Formula  Space group  System  Functional  Atomic volume [Å3/atom]  expt.
InLuY2O  P4/mmm  -  SevenNet-l3i5 (machine-learned potential)  21.6  -
LaTaO4  Cmc21  -  DFT-r2SCAN  13.7  volume 13.61 Å³/atom (diffraction)
AgPdSc  Fmm2  -  r2SCAN-L  17.9  -
AlPtIrMn  F-43m  -  DFT-PBEsol  13.9  -
TiMo2SnS8  P2/m  -  r2SCAN+D3(BJ)  19.9  -
Al2Ru  I4/mmm  +0.75% uniaxial deformation along [001]  PET-OMAD-S (machine-learned potential)  13.7  -
La2Mn4AlGa3C2  I4mm  -  DFT-PBEsol  14.5  -
cadmoselite (CdSe)  -  -  DFT-PBEsol  28.1  volume 28.05 Å³/atom (diffraction)
ZnPdRhIn  F-43m  -  WC  15.3  -
Be3HgSTe3  Amm2  -  DFT-PBEsol  22.7  -
PbClBr  P4/nmm  -  PET-MAD-S 1.6 (machine-learned potential)  30.9  -
HfZrTi2Ge2Si6  C2  -  GAM  14.3  -
NiFe2Hf3  P4/mmm  +3% uniaxial deformation along [100]  BLYP  16.4  -
Cs2N3Br  P4/mbm  -  mBEEF  29.4  -
ordered ZnSe0.5Te0.5  P3m1  -  MACE-MPA-0+D3(BJ) (machine-learned potential)  25.6  -
TiO2  Fd-3m  -  PET-OMAD-S (machine-learned potential)  24.1  TiO2 (P42/mnm): volume 10.40 Å³/atom (diffraction)
SnAuSb  P3m1  at 3 GPa  r2SCAN+SOC  23.8  -
Nb2Li2Se3S  P3m1  -3% uniaxial deformation along [11-20]  DFT-HSE06  17.0  -
AlTi2  P63/mmc  -  AM05  16.1  -
Ga3InSb3As  P3m1  -  BEEF-vdW  30.7  -
Co2ZrP2  P-3m1  +3% uniaxial deformation along [11-20]  DFT-HSE06  13.8  -
SrCu2Te2  I4/mmm  -2.4% uniaxial strain along [100]  DFT-r2SCAN  24.1  -
InAgNi  F-43m  -  MS2  17.8  -
Ga3RuMg2  R-3m  -  SevenNet-l3i5 (machine-learned potential)  16.8  -
InCuPt2  P4/mmm  -  DFT-HSE06  15.5  -
Zn5S3SeTe  R3m  -  HSE12s  22.3  -
RhLiNa2Cl6  R3  -  PET-OMat-S+D3(BJ) (machine-learned potential)  22.6  -
Cd5S2Se2Te  Imm2  -  Stillinger-Weber (force field)  27.6  -
CaAl  P63/mmc  -  DFT-PBEsol  29.9  -
YSc2In3TeS5  Cm  -  DFT-HSE06  27.3  -
ZrTiN2  R-3m  -  DFT (LDA)  10.3  -
ordered Cd0.5Hg0.5S  P3m1  -  DFT (LDA)  24.2  -